Simulation summary

* TlTa2O4F3 [I4/mcm]: hybrid DFT (HSE06) theoretical band gap 4.1 eV
* Ge2O3(SO4) [#1]: r2SCAN+U theoretical band gap 3.4 eV
* MgIn2SiP4 [#7]: hybrid DFT (HSE06) theoretical band gap 2.0 eV
* AgAlTe2 [#122]: DD-RSH-CAM with spin-orbit coupling theoretical band gap 2.3 eV; vs observed: band gap = 2.27 eV (300 K, room-temperature measurement quoted from Tell et al.)